crystal & space group & system & theory & remark & V/N [A^3/atom] & expt. \\
\hline
YGa$_{5}$Al$_{2}$O$_{12}$ & R3 & - & PBEsol & - & 10.0 & - \\
Ti$_{4}$S$_{2}$Se$_{3}$Te$_{3}$ & P3m1 & - & r2SCAN+rVV10 & - & 23.6 & - \\
YScMn$_{2}$O$_{6}$ & P-3m1 & - & MACE-MPA-0 (machine-learned potential) & not the ground state & 12.4 & - \\
Cd$_{4}$ZnSe$_{5}$ & I-4m2 & - & PET-OMat-S (machine-learned potential) & - & 28.6 & - \\
MgZrO$_{3}$ & R3c & - & MACE-MPA-0 (machine-learned potential) & - & 11.9 & - \\
Ga$_{4}$PAsSb$_{2}$ & R3m & - & PET-OMAD-S (machine-learned potential) & - & 24.8 & - \\
rock-salt RbBr & Fm-3m & - & PET-MAD-S 1.6 (machine-learned potential) & - & 41.7 & volume 40.65 Å³/atom (diffraction) \\
Pd$_{4}$SiGe$_{3}$ & Pm & - & PET-OMat-S (machine-learned potential) & - & 16.2 & - \\
Sc$_{2}$Ir$_{5}$NiB$_{2}$ & P4/mbm & - & PBE & - & 13.3 & - \\
VOs2Al & Fm-3m & - & LDA & - & 13.2 & - \\
BaCaHg$_{2}$O$_{4}$ & P4/mmm & - & PBE & - & 17.3 & - \\
La$_{2}$TiVO$_{6}$ & P4/mmm & - & CHGNet 0.3.0 (machine-learned potential) & - & 12.5 & - \\
tetragonal BaNi2As2 & I4/mmm & - & SevenNet-0 (machine-learned potential) & - & 20.4 & - \\
Lu$_{2}$CoRu$_{5}$B$_{4}$ & Cmmm & +1% (010) biaxial strain & PBEsol & - & 12.5 & - \\
AuInAl & F-43m & - & SevenNet-0 (machine-learned potential) & - & 21.8 & - \\
beta-GaAlO$_{3}$ & - & +2.4% (010) biaxial strain & PET-MAD-S 1.6 (machine-learned potential) & - & 10.2 & - \\
PdFe & P4/mmm & - & EAM (force field) & - & 13.1 & - \\
Fe$_{4}$STe$_{3}$ & I4mm & - & PBE+D3(BJ) & - & 19.3 & - \\
FePtPdNi & Pmm2 & +3.6% (001) biaxial strain & PBE & - & 14.0 & - \\
HfTi3O8 & P2 & +2% biaxial strain in the (001) plane & PET-OMAD-S+D3(BJ) (machine-learned potential) & - & 10.7 & - \\
EuGeN$_{2}$ & P3m1 & +2.4% uniaxial deformation along [1-100] & PBEsol & - & 15.5 & - \\
CsKF2 & R-3m & at 2 GPa & PET-OMAD-S (machine-learned potential) & - & 20.9 & - \\
BaSrTiHfO$_{6}$ & I-4 & - & PET-MAD-S 1.6 (machine-learned potential) & - & 13.2 & - \\
ScGeSbTe4 & R3m & +2% biaxial strain in the (0001) plane & rVV10 & - & 32.1 & - \\
Co2Pt3Si10 & I4/mmm & -1.2% biaxial strain in the (001) plane & SevenNet-l3i5 (machine-learned potential) & - & 14.5 & - \\
Fe$_{3}$Co$_{2}$Ni$_{7}$ & Pmm2 & +1.2% (001) biaxial strain & MACE-MPA-0 (machine-learned potential) & - & 11.3 & - \\
Li4PCl & R-3m & - & PBE & - & 18.6 & - \\
In$_{2}$AlGaO$_{6}$ & Cm & +4.5% (100) biaxial strain & PBEsol & - & 12.1 & - \\
PbSi$_{7}$C$_{8}$ & P3m1 & - & r²SCAN & - & 11.2 & - \\
Ba$_{4}$HfSnPb$_{2}$O$_{12}$ & P4/mmm & - & PBEsol & - & 15.0 & - \\
Bi$_{2}$TaNbO$_{8}$ & Pm & +1.5% uniaxial deformation along [100] & PET-OMAD-S (machine-learned potential) & - & 14.1 & - \\
Co$_{4}$GeSi$_{3}$ & R3 & - & MACE-MPA-0+D3(BJ) (machine-learned potential) & - & 10.8 & - \\